DFT results

## germanium dioxide in Fddd, No. 70
PET-MAD-S 1.6 (machine-learned potential) results
average volume per atom: 10.3 A^3/atom
expt.: GeO2 (P42/mnm): volume 9.21 Å³/atom (diffraction)